When Zr2Fe3Pt (R-3m) is calculated with DFT-PBE, the ρ is 9.90 g/cc, the energy relative to the most stable decomposition products is 39 meV/atom, the atomisation energy per atom is 5.92 eV per atom and the density of states at the Fermi energy is 0.72 per eV per atom.

We ran DFT-HSE06 on NaAgCl<sub>2</sub> (R-3m) and found that its calculated VBM–CBM gap is 4.10 eV.

When half-Heusler ScPdBi (F-43m) is calculated with DFT-PBE, the ρ is 8.65 g/cc and the atomisation energy per atom is 4.28 eV per atom.

When CsVCl<sub>2</sub>F (C2/m) is calculated with r²SCAN+rVV10, the volume is 24.1 Å³/atom.

We ran DFT-r2SCAN on SrRu<sub>3</sub>Ga<sub>2</sub> (P6/mmm) and found that its formation energy per atom is -0.17 eV per atom.

We ran r²SCAN+D4 on Bi2O2BrCl (P4mm) and found that its ρ is 7.85 g/cc and its energy relative to the most stable decomposition products is 2 meV/atom.

When Gd<sub>2</sub>MgCu<sub>2</sub> (P4/mbm) is calculated with DFT-PBE, the net spin moment is 0.00 μB/atom.

In the lab, HgSe (F-43m) shows a cohesive energy of 344 kJ/mol (heats of formation). In the lab, HgSe (sphalerite, F-43m) shows a density of 8.25 g/cm³. We ran r²SCAN+rVV10 on cinnabar-type HgSe (P3121) and found that its ρ is 8.89 g/cc, its energy relative to the most stable decomposition products is -157 meV/atom and its atomisation energy per atom is 1.98 eV per atom.

We ran DFT-r2SCAN on LaAuO3 (C2/m) and found that its ρ is 8.33 g/cc, its energy relative to the most stable decomposition products is 31 meV/atom and its atomisation energy per atom is 5.23 eV per atom.

When CH4O2Se (P-1) is calculated with r²SCAN+D4, the volume is 10.2 Å³/atom.

Measurements on Li3Hg (Fm-3m) find a volume of 17.65 Å³/atom (diffraction). When Li<sub>3</sub>Hg (Fm-3m) is calculated with DFT-PBE, the volume is 17.5 Å³/atom.

We ran DFT-r2SCAN on Ac<sub>2</sub>Ti<sub>3</sub>O<sub>9</sub> (P4/mmm) and found that its formation energy per atom is -3.55 eV per atom.

When Mn<sub>2</sub>CrI<sub>6</sub> (P2<sub>1</sub>/c) (element: Cr) is calculated with r²SCAN+U+V (U and V by linear response), the largest atomic magnetic moment from r²SCAN+U+V is 4.69 Bohr magnetons.

When Zr6FeSb (P42/mnm) is calculated with DFT-r2SCAN, the max. atomic moment is 3.10 Bohr magnetons, the saturation magnetisation μ_0M_s is 0.00 T, the absolute value of the spin polarization at E<sub>F</sub> is 0.0 % and the ferromagnetic stabilization energy relative to the lowest competing magnetic order is -77.8 meV per magnetic atom.

When HfFeP (Pnma) is calculated with DFT-r2SCAN, the max. atomic moment is 2.13 Bohr magnetons, the saturation magnetisation μ_0M_s is 0.00 T, the absolute value of the spin polarization at E<sub>F</sub> is 0.0 % and the ferromagnetic stabilization energy relative to the lowest competing magnetic order is -49 meV per magnetic atom.

We ran DFT-r2SCAN on Sc5Ir13Pt2 (P4/mmm) and found that its bulk modulus B<sub>0</sub> is 258 GPa.

We ran DFT-r2SCAN on GdIrSi (Pnma) and found that its volume is 18.2 Å³/atom.

When Ca<sub>3</sub>Y<sub>4</sub>Te<sub>5</sub>Br<sub>8</sub> (C2/m) is calculated with DFT-HSE06, the calculated minimum direct band gap is 1.61 eV.

We ran DFT-PBE on CrNbN2 (P-6m2) and found that its bulk modulus B<sub>0</sub> is 265 GPa.

We ran DFT-r2SCAN on CaTa<sub>2</sub>O<sub>6</sub> (Aea2) and found that its ρ is 7.36 g/cc, its energy relative to the most stable decomposition products is 31 meV/atom and its atomisation energy per atom is 7.15 eV per atom.

We ran DFT-r2SCAN on YB<sub>3</sub>O<sub>6</sub> (P1) and found that its formation energy per atom is -2.89 eV per atom.

We ran DFT-r2SCAN on CsCuF5 (C2/m) and found that its max. atomic moment is 0.48 Bohr magnetons, its saturation magnetisation μ_0M_s is 0.00 T and its ferromagnetic stabilization energy relative to the lowest competing magnetic order is -6 meV per magnetic atom.

We ran r²SCAN+D4 on P2NBr7 (C2) and found that its formation energy per atom is -0.35 eV per atom.

When Li<sub>2</sub>SiTeO<sub>6</sub> (C2) is calculated with DFT-HSE06, the calculated minimum direct band gap is 5.55 eV.

We ran r²SCAN+rVV10 on CoMnSe<sub>2</sub> (Pmc2<sub>1</sub>) and found that its calculated minimum direct band gap is 0.76 eV.

We ran DFT-HSE06 on RbLiO (Pnma) and found that its calculated VBM–CBM gap is 3.80 eV.

We ran DFT-r2SCAN on Sc<sub>3</sub>Ni<sub>2</sub>ZnAl<sub>3</sub> (P-62m) and found that its volume is 16.3 Å³/atom.

In the lab, NaAlSi2O6 (C2/c) shows a density of 3.3 g/cm³ (jadeite, specific gravity). When jadeite (NaAlSi<sub>2</sub>O<sub>6</sub>) (C2/c) is calculated with DFT-r2SCAN, the ρ is 3.34 g/cc, the energy relative to the most stable decomposition products is -6 meV/atom and the atomisation energy per atom is 6.11 eV per atom.

We ran DFT-r2SCAN on NpCuPO (P4/nmm) and found that its max. atomic moment is 2.82 Bohr magnetons, its saturation magnetisation μ_0M_s is 0.00 T, its absolute value of the spin polarization at E<sub>F</sub> is 0.0 % and its ferromagnetic stabilization energy relative to the lowest competing magnetic order is -11 meV per magnetic atom.

We ran DFT-PBE on Hf<sub>3</sub>InH (Pm-3m) and found that its volume is 17.6 Å³/atom.

We ran DFT-r2SCAN on CaYRh<sub>4</sub>Ge<sub>4</sub> (P4/mmm) and found that its formation energy per atom is -0.91 eV per atom.

When Eu<sub>4</sub>H<sub>2</sub>O<sub>3</sub> (P-3m1) is calculated with DFT-PBE, the ρ is 7.87 g/cc, the energy relative to the most stable decomposition products is 88 meV/atom, the atomisation energy per atom is 4.37 eV per atom and the density of states at the Fermi energy is 0.43 per eV per atom.